LAK run on defect pyrochlore sodium tantalate finished: cell volume per atom = 14.3 Å³ per atom; vs observed: NaTaO3 (Pnma): volume = 11.74 Å³/atom (diffraction)